First-principles data

PET-OMat-S (machine-learned potential) predicts that a Sc2HfIn(110) slab (space group P4/mmm, tetragonal) (slab thickness = 9.2 Å) has a surface energy of 1.10 J/m^2.

PET-OMat-S (machine-learned potential) predicts that a neutral Ir vacancy (site 1 of 2) in Hf2FeIr2CuGa2 (space group P-4m2) (32-atom cell, from the pure elements) has a formation enthalpy of 1.80 eV.

r2SCAN predicts that a Zn atom occupying an Al lattice site (Zn_Al) in beta-AgAlO2 (sublattice concentration 1/8) has a net spin magnetisation per cell of 1 Bohr magnetons and a maximum spin magnetic moment on a single atom of 0.108 Bohr magnetons.

MACE-MPA-0 (machine-learned potential) predicts that SrLa2Sn2 (space group P4/mbm, tetragonal) has a cell volume per atom of 34.5 Å³ per atom.

r2SCAN predicts that Zn substituting for Si in B20 NiSi (space group P213) (1 in 16) has an a-axis lattice constant of 4.464 Å, an average of the 7 shortest interatomic distances from the doping site of 2.481 Å and an atomic volume change ΔΩ/Ω0 of -0.044 %.

GAM gives an In atom occupying a Ga lattice site (In_Ga) (4-fold site) in Ca2Ir4Ga3Al (space group P-4m2, tetragonal) (sublattice concentration 1/12) (remark: doubtful: it includes the strain energy of another functional's geometry) a substitution energy E_sub of 0.97 eV.

In experiments on bulk Bi2Se2Te (alloy, R-3m), the band gap is 0.25 eV (ARPES at 10-80 K). r2SCAN predicts that the (100) surface of Bi2Se2Te (space group Immm) (8.5 Å film) has a computed band gap of 1.34 eV.

Experimentally, BaBe2N2 (I4/mcm) has a = 5.665, c = 8.394 Å (powder, Rietveld refinement). HSE06 gives BaBe2N2 (space group I4/mcm, tetragonal) an a-axis lattice constant of 5.632 Å, a cell length c of 8.390 Å, a calculated density of 4.576 g/cm3, an average nearest-neighbour interatomic distance of 1.902 Å and a smallest interatomic separation of 1.636 Å.

r2SCAN predicts that HfNiAl5 (space group P4/mmm, tetragonal) has an a-axis lattice constant of 4.098 Å and a cell length c of 6.634 Å.

HSE06 predicts that a LiBaAlF6(11-20) slab (space group P312, trigonal) (slab thickness = 5.1 Å) has a computed minimum direct band gap of 8.158 eV.

r2SCAN predicts that EuHfS3 (space group Pnma, orthorhombic) has a magnetic moment of 1.39 μ_B/atom.

SOGGA11 gives a Rb atom occupying a Sr lattice site (Rb_Sr) in rock-salt SrO (space group Fm-3m, cubic) (sublattice concentration 1/16) a net spin magnetisation per cell of 1.001 Bohr magnetons and a maximum spin magnetic moment on a single atom of 0.120 Bohr magnetons.

rMS-RPBEl predicts that CaFe2Si2 (space group I4/mmm) has a computed band gap of 0.00 eV.

PBEsol predicts that a neutral Ba vacancy (12-fold site) in Ba3Sc2O7 (space group I4/mmm) (24-atom cell, from the pure elements) has a formation enthalpy of 9.58 eV.

HSE12s gives a Zr2V3Ir(10-10) slab (space group P6_3/mmc, hexagonal) (slab thickness = 13.3 Å) a computed band gap of 0.00 eV.

PET-MAD-S 1.6 (machine-learned potential) gives a neutral Se monovacancy (V_Se) (next to 1 Cd, 1 Hg and 2 Pb) in PbCd2Hg2Se5 (space group P1, triclinic) (30-atom supercell, elemental reference states) a formation enthalpy of 1.27 eV.

PBEsol gives a neutral C monovacancy (V_C) (next to 3 Cr) in Cr2Hf2C3 (space group R3m, rhombohedral) (28-site supercell) an average outward relaxation of the first-neighbor shell around the defect of -0.130 Å and a greatest distance moved by any host atom of 0.130 Å.

r2SCAN gives an IrCoGe2(110) slab (space group Fm-3m, cubic) (slab thickness = 8.5 Å) an average nearest-neighbour interatomic distance of 2.530 Å, a slab thickness between the outermost nuclei of 6.645 Å and a smallest interatomic separation of 2.456 Å.

HSE06 predicts that a ScZr2N3(10-10) slab (space group P-3m1, trigonal) (slab thickness = 5.5 Å) has a DOS within ~0.2 eV of EF of 0.346 states/eV per atom.

BEEF-vdW gives the (110) surface of CaY8 (space group I4/mmm) (15.0 Å film) a DOS within ~0.2 eV of EF of 2.209 states/eV per atom.

PBEsol gives a LaTaO4(101) slab (space group I4_1/a, tetragonal) (slab thickness = 14.6 Å) a surface energy of 0.96 J/m^2.

HSE06 predicts that Ti3NSe (space group Cmcm) has a computed band gap of 0.00 eV.

r2SCAN+SOC gives a Hf atom occupying an Al lattice site (Hf_Al) (site 2 of 3) in FeAl6 (space group Cmcm, orthorhombic) (sublattice concentration 1/24) a DOS within ~0.4 eV of EF of 0.334 states/eV per atom.

r2SCAN+SOC gives Mg2LaY2 (space group Cmcm) (remark: doubtful: it includes the strain energy of another functional's geometry) a formation energy from the elements of -0.09 eV atom⁻¹.